Compound	Space group	System	Method	Remark	Result	experimental value
rhombohedral MgPt2Zn2Ga2	#166	-	SevenNet-0 (machine-learned potential)	-	wavenumber of the lowest-lying optical phonon at the Brillouin zone centre (negative if imaginary) 32.55 cm⁻¹	-
AgAuCu4I4Br4	Imm2	-	DFT-PBEsol	-	electronic density of states near the Fermi level (within about 0.4 eV) 0.753 states/eV per atom; mixing energy relative to AgCu2I2Br2 and AuCu2I2Br2 in the Cmm2 structure -0.217 meV per atom	-
Nb2WMoC4	P3m1	(11-20) surface, 4.4 Å film	DFT (r2SCAN)	-	average nearest-neighbor distance ⟨dNN⟩ 2.083 Å; film thickness (nucleus to nucleus) 2.876 Å; min. internuclear distance 2.021 Å	-
monoclinic GaAl2PSb2(010) surface	#8	8.4 Å film	DFT-PBEsol	-	electron affinity (EA) 4.23 eV	-
cubic Al	#213	-	DFT (LDA)	-	electronic density of states near the Fermi level (within about 0.4 eV) 0.391 states/eV per atom	-
monoclinic Na2LaSbTe4	#10	Bi_Te (next to 1 La, 3 Na and 2 Sb), 1 in 16	RS-DDH	-	calculated largest Eg near the Fermi energy 0.824 eV; calculated E_gap (HOMO-LUMO) 0.361 eV; total spin moment per cell 1 μB; maximum site-projected spin moment 0.314 μB	-
vysotskite (PdS)	-	Na_Pd (site 1 of 3), 6.25% Na	mTASK	-	total spin moment per cell 1.077 μB; maximum site-projected spin moment 0.148 μB	-
monoclinic Y4InGaO	#6	-	SevenNet-l3i5 (machine-learned potential)	-	mixing energy relative to Y4In2O and Y4Ga2O in the P21/m structure 9.435 meV per atom	-
Sc5Si2Sb	Fmmm	-	DFT (r2SCAN)	-	cell length a 10.24 Å; unit-cell edge length b 10.24 Å; unit-cell parameter c 12.69 Å	-
monoclinic KAlS2	#15	-	DFT-PBEsol	-	Debye temperature from elastic constants 243.2 K	-
tetragonal CaPd2PAs(100) surface	#107	8.4 Å film	rMS-RPBEl	-	electronic density of states near the Fermi level (within about 0.2 eV) 0.375 states/eV per atom	-
α-PbO	-	Y_Pb, 1 in 16	r2SCAN+rVV10	-	cell length a 3.991 Å; unit-cell parameter c 4.976 Å; average of the 4 shortest interatomic distances from the doping site 2.186 Å; change in average atomic volume -0.073 %	-
In5As2Sb3	Imm2	(100) surface, 9.0 Å film	HISS	-	calculated smallest direct gap 1.579 eV	bulk InAs0.4Sb0.6 (alloy, F-43m): optical gap = 0.1 eV (298 K, approximate composition of gap minimum; may be raised by Moss-Burstein shift, optical absorption)
rhombohedral LiReO3(11-20) surface	#161	7.6 Å film	DFT (r2SCAN)	-	work function 4.46 eV	-
orthorhombic Ga2MnWO8(010) surface	#65	10.0 Å film	HSEsol	-	IP 8.29 eV	-
orthorhombic In2Al2NAs3	#38	neutral V_Al, 32-atom cell, from the pure elements	DFT-PBEsol	-	energy of formation 3.08 eV	-
tetragonal Hg2Zn3S4Se(100) surface	#119	5.9 Å film	PET-OMat-S (machine-learned potential)	-	E_surf 0.31 J m⁻²	-
BaAgF6	C2/m	-	MS-PBEl	doubtful: it includes the strain energy of another functional's geometry	ΔHf -1.95 eV atom⁻¹	-
monoclinic Cu4AlGa3Te8	#5	-	hybrid DFT (HSE06)	doubtful: it includes the strain energy of another functional's geometry	mixing energy relative to CuGaTe2 and CuAlTe2 in the I-42d structure 0.207 meV per atom	-
orthorhombic Sr2PdZn3Ga4	#21	In_Zn (5-fold site), 1 in 9	HSE03	-	electronic density of states near the Fermi level (within about 0.4 eV) 0.371 states/eV per atom	-
rock-salt SrPo(001) surface	-	10.1 Å film	DFT-PBEsol	-	calculated smallest direct gap 1.644 eV	-
rhombohedral SnSi3CGe3	#160	In_Sn, 1 in 4	r2SCAN+SOC	-	electronic density of states near the Fermi level (within about 0.4 eV) 0.110 states/eV per atom	-
tetragonal CdSn2Te3	#139	neutral Te_Sn, 30-atom cell, from the pure elements	optPBE-vdW	doubtful: it includes the strain energy of another functional's geometry	energy of formation 1.14 eV	-
Rb2NiSb2	Cmcm	(100) surface, 7.3 Å film	vdW-DF3-opt1	-	electron affinity (EA) 2.10 eV	-
InI2	Pnna	-	hybrid DFT (HSE06)	-	mean atomic volume 47.0 A^3/atom	volume = 42.98 Å³/atom (diffraction)
CaSnS2	P4/nmm	(100) surface, 8.1 Å film	DFT-PBEsol	-	calculated band-gap energy 1.52 eV	-
tetragonal LiUN2	#141	B_N, 1 in 16	DFT (r2SCAN)	doubtful: it includes the strain energy of another functional's geometry	ΔE_sub 4.75 eV	-
monoclinic Ge2N2O	#8	Ag_Ge, 1 in 12	hybrid DFT (HSE06)	-	cell length a 5.790 Å; unit-cell edge length b 9.443 Å; unit-cell parameter c 5.142 Å; average of the 4 shortest interatomic distances from the doping site 2.072 Å; change in average atomic volume 1.036 %	-
Sc5SbSe5	C2/m	(100) surface, 17.3 Å film	r2SCAN+SOC	-	work function 3.72 eV	-
monoclinic ordered Sn0.25Ge0.75	#12	neutral V_Ge (site 3 of 6), 32-atom cell	hybrid DFT (HSE06)	-	calculated E_gap (HOMO-LUMO) 0.000 eV	-
triclinic Ba4PtAg2	#2	neutral V_Ba (next to 3 Ag and 2 Pt), 35-atom cell	DFT-PBEsol	-	electronic density of states near the Fermi level (within about 0.4 eV) 0.620 states/eV per atom	-
HgTeSe2	-	Sb_Se in a sheet, 1 in 24	DFT (LDA)	doubtful	electron affinity (EA) 5.43 eV	-